{"compound": "NbWMoO9", "space_group": "P3m1", "method": "r2SCAN meta-GGA", "average volume per atom [Å³ per atom]": 14.4}
{"compound": "TaNi3", "space_group": "Fmmm", "method": "HISS", "average volume per atom [Å³ per atom]": 11.8, "experiment": "TaNi3 (Pmmn): volume 12.34 Å³/atom (diffraction)"}
{"compound": "RhSb", "space_group": "P2_13", "method": "PET-OMat-S (machine-learned potential)", "average volume per atom [Å³ per atom]": 18.5, "experiment": "RhSb (Pnma): volume 18.23 Å³/atom (diffraction)"}
{"compound": "Au4SnGe3As4", "space_group": "P1", "method": "r²SCAN+D3(BJ)-ATM", "average volume per atom [Å³ per atom]": 22.2}
{"compound": "Al3BNP3", "space_group": "Cm", "system": "P = 2 GPa", "method": "optB88-vdW", "average volume per atom [Å³ per atom]": 15.6}
{"compound": "Ta5W", "space_group": "P4/mmm", "method": "DFT-LDA", "average volume per atom [Å³ per atom]": 16.8}
{"compound": "Al3AsSb2", "space_group": "I-4m2", "system": "+1.5% uniaxial strain parallel to [001]", "method": "DFT (PBEsol)", "average volume per atom [Å³ per atom]": 27.2}
{"compound": "V4CN3", "space_group": "Cmm2", "method": "PET-OMat-S (machine-learned potential)", "average volume per atom [Å³ per atom]": 8.7}
{"compound": "MgSc2Hf", "space_group": "P4/mmm", "method": "DFT (PBEsol)", "average volume per atom [Å³ per atom]": 22.6}
{"compound": "WPd3", "space_group": "I4/mmm", "system": "P = 2.5 GPa", "method": "EAM (force field)", "average volume per atom [Å³ per atom]": 15.5}
{"compound": "RbNbSe3", "space_group": "Cmc21", "system": "+2% biaxial strain in the (001) plane", "method": "HSE06 hybrid DFT", "average volume per atom [Å³ per atom]": 31.2}
{"compound": "zinc-blende cadmium selenide", "space_group": "F-43m", "method": "DFT-LDA", "average volume per atom [Å³ per atom]": 27.5, "experiment": "CdSe (P63mc): volume 28.05 Å³/atom (diffraction)"}
{"compound": "Au3Ag", "space_group": "Fmmm", "method": "mBEEF", "average volume per atom [Å³ per atom]": 17.0}
{"compound": "Bi4O7", "space_group": "P-1", "method": "MACE-MPA-0+D3(BJ) (machine-learned potential)", "average volume per atom [Å³ per atom]": 15.6, "experiment": "volume 15.47 Å³/atom (diffraction)"}
{"compound": "PdPtCl6", "space_group": "R-3", "method": "DFT (PBEsol)", "average volume per atom [Å³ per atom]": 20.7}
{"compound": "Ni6In2N", "space_group": "Fm-3m", "method": "r²SCAN+SOC", "average volume per atom [Å³ per atom]": 11.9}